Simulation summary

| crystal | space group | system | theory | result | experimental value |
|---|---|---|---|---|---|
| Cl2 Li5 N1 | R-3m | - | HSEsol | computed band gap 3.00 eV | - |
| Al1 N5 Sc4 | R-3m | - | PET-OMAD-S (machine-learned potential) | bulk modulus 208 GPa | - |
| O5 W1 Zr1 | Pm | - | HSE06@PBE | computed band gap 2.23 eV | - |
| SnOHCl | Pmm2 | - | PBE | volume 18.2 Å³ per atom | - |
| Ir1 La1 Si3 | I4mm | (110) in-plane biaxial strain of -2.25% | vdW-DF-cx | volume 17.6 Å³ per atom | unstrained Ir1 La1 Si3 (I4mm): volume 18.04 Å³/atom (diffraction) |
| rutile-type NiF2 | - | - | PBE | computed band gap 1.34 eV | band gap 9.0 eV |
| Ge1 Mg1 N2 | P3m1 | - | PBE+D3(BJ) | volume 12.0 Å³ per atom | - |
| F3 Mo1 N3 W1 | Cm | (100) in-plane biaxial strain of -2.4% | PBEsol | volume 14.7 Å³ per atom | - |